Calculated properties

Formula & Symmetry & Case & experiment & Functional & Remark & Result \\
\hline
Hf$_2$Ti$_2$N$_3$ (hafnium titanium nitride) & C2/m, monoclinic & (001) surface plane, 10.1 Å film & - & HSE & - & average DOS within approximately ±0.2 eV of the Fermi level 0.280 states/eV per atom \\
intermetallic TiAu$_9$ & C2/m, monoclinic & - & - & OFR2 & - & average DOS within approximately ±0.4 eV of the Fermi level 0.457 states/eV per atom \\
(11$\bar{2}$0) WMoSi$_2$C$_4$ surface & P3m1, trigonal & 7.7 Å film & - & GGA-PBEsol & - & EA 4.8 eV \\
(10$\bar{1}$1) ilmenite-type MgTiO$_3$ surface & - & 4.2 Å film & - & HISS & - & valence band maximum below the vacuum level 7.0 eV \\
K$_2$Pd$_2$CoS$_4$ (potassium palladium cobalt sulfide) & Fmmm, orthorhombic & (110) surface plane, 10.5 Å film & - & r²SCAN & - & valence band maximum below the vacuum level 4.3 eV \\
BaMgCu & P4/nmm & - & - & PET-MAD-S 1.6 (machine-learned potential) & doubtful: it relaxed to a cell whose proportions differ from the given one's by over 8% & formation energy from the elements 0.0 eV per atom \\
ZrWMoS6 & - & sheet & - & HISS & - & EA 5.9 eV \\
intermetallic Fe$_2$Ni$_5$ & R$\bar{3}$m, rhombohedral & - & - & r²SCAN & - & average DOS within approximately ±0.2 eV of the Fermi level 1.012 states/eV per atom; DOS spin polarization near E$_F$ -72.43 %; largest on-site spin moment 2.875 μ_B \\
SrCu$_3$O$_4$ (strontium copper oxide) & Pm$\bar{3}$n, cubic & In atom occupying a Cu lattice site, 1 in 12 & - & r²SCAN & - & substitution energy -1.3 eV \\
CsNaPbF$_6$ (cesium sodium lead fluoride) & P312, trigonal & In atom occupying a Pb lattice site, 16.7% In & - & GGA-PBEsol & - & total spin moment m$_s$ of the cell 1 μ_B; largest on-site spin moment 0.147 μ_B \\
Ga3NPSb & C2 & - & - & GGA-PBEsol & doubtful: it relaxed to a cell whose proportions differ from the given one's by over 8% & average DOS within approximately ±0.4 eV of the Fermi level 0.202 states/eV per atom \\
Zr2Ni12Si7 & P-3 & As substituting for Si (6-fold site), 1 in 14 & - & GGA-PBEsol & - & average DOS within approximately ±0.4 eV of the Fermi level 0.545 states/eV per atom \\
CsCuS (cesium copper sulfide) & Cmcm, orthorhombic & (100) surface plane, 10.5 Å film & - & WC & - & EA 1.1 eV \\
intermetallic Ni$_3$Cu$_4$ & R3m, rhombohedral & - & - & EAM (force field) & - & incompressibility 140 GPa \\
intermetallic CaMg$_2$Rh & Cmcm, orthorhombic & neutral vacancy on the Rh sublattice, 32-atom cell & - & r²SCAN & - & mean outward displacement of first-shell atoms from the defect site 0.074 Å; largest displacement magnitude among host-lattice atoms 0.076 Å \\
intermetallic WNi$_6$Ga & P4/mmm, tetragonal & - & - & WC & - & average DOS within approximately ±0.4 eV of the Fermi level 0.747 states/eV per atom \\
YSc$_2$In$_3$N$_6$ (yttrium scandium indium nitride) & P4mm, tetragonal & neutral antisite In on the Y sublattice, 48-atom cell & - & r²SCAN & - & mean outward displacement of first-shell atoms from the defect site -0.017 Å; largest displacement magnitude among host-lattice atoms 0.093 Å \\
BaCaHgBi2 & No. 36 & - & - & GGA-PBEsol & - & average volume per atom 33 Å3/atom \\
NbRh3 & Pm-3m & Pd substituting for Rh, 8.33% Pd & - & vdW-DF-cx & - & average DOS within approximately ±0.4 eV of the Fermi level 0.657 states/eV per atom \\
CuMoO$_4$-III & - & - & volume = 11.13 Å³/atom (diffraction) & r²SCAN & not the ground state & average volume per atom 11 Å3/atom \\
Mg6SiO8 & Fm-3m & neutral O vacancy (6-fold site), 60-atom cell, from the pure elements & - & SevenNet-l3i5 (machine-learned potential) & - & defect formation energy 7.4 eV \\
Mg$_4$ZnSe$_5$ (magnesium zinc selenide) & R3m, rhombohedral & (11$\bar{2}$0) surface plane, 8.3 Å film & - & N12-SX & - & EA 2.9 eV \\
Tl$_2$ZnSiTe$_4$ & I$\bar{4}$2m, tetragonal & - & - & r²SCAN & - & hole effective mass m$_h$* harmonically averaged over directions 0.574 m_0 \\
Ca2NCl & P63/mmc & (11-20) surface, 3.6 Å film & - & r²SCAN & - & specific surface energy 0.8 J/m2 \\
Ge$_5$S$_2$Se$_2$Te & R3m, rhombohedral & neutral antisite Se on the S sublattice (site 1 of 2), 40-atom cell, from the pure elements & - & HSE & - & defect formation energy -0.1 eV \\
(11$\bar{2}$0) intermetallic V$_6$Mo surface & R$\bar{3}$, rhombohedral & 16.7 Å film & - & LDA (VWN) & doubtful: it includes the strain energy of another functional's geometry & specific surface energy 3.2 J/m2 \\
(11$\bar{2}$0) intermetallic TiIr$_2$RhAl$_4$ surface & R$\bar{3}$m, rhombohedral & 10.7 Å film & - & PET-OMat-S (machine-learned potential) & not the ground state & specific surface energy 1.4 J/m2 \\
CsNbP2O8 & C2/m & neutral H interstitial, 36-atom cell & - & HSE & - & calculated maximum gap around the Fermi energy 3.768 eV; calculated E$_{gap}$ (HOMO-LUMO) 0.173 eV; total spin moment m$_s$ of the cell 1 μ_B; largest on-site spin moment 0.262 μ_B \\
intermetallic BaCuZn$_2$ & R$\bar{3}$m, rhombohedral & neutral native Cu interstitial, 32-atom cell, from the pure elements & - & HSE & doubtful: it includes the strain energy of another functional's geometry & defect formation energy 0.4 eV \\
ZrTa2N & P4/nmm & (100) surface, 4.9 Å film & - & GGA-PBEsol & - & vacuum work function 3.5 eV \\
intermetallic CaAu$_2$Zn$_5$ & Immm, orthorhombic & - & - & r²SCAN & - & formation energy from the elements -0.3 eV per atom \\
HfTi4NbN6 & P4mm & Pb substituting for Hf, 1 in 4 & - & HSE & - & average DOS within approximately ±0.4 eV of the Fermi level 0.263 states/eV per atom \\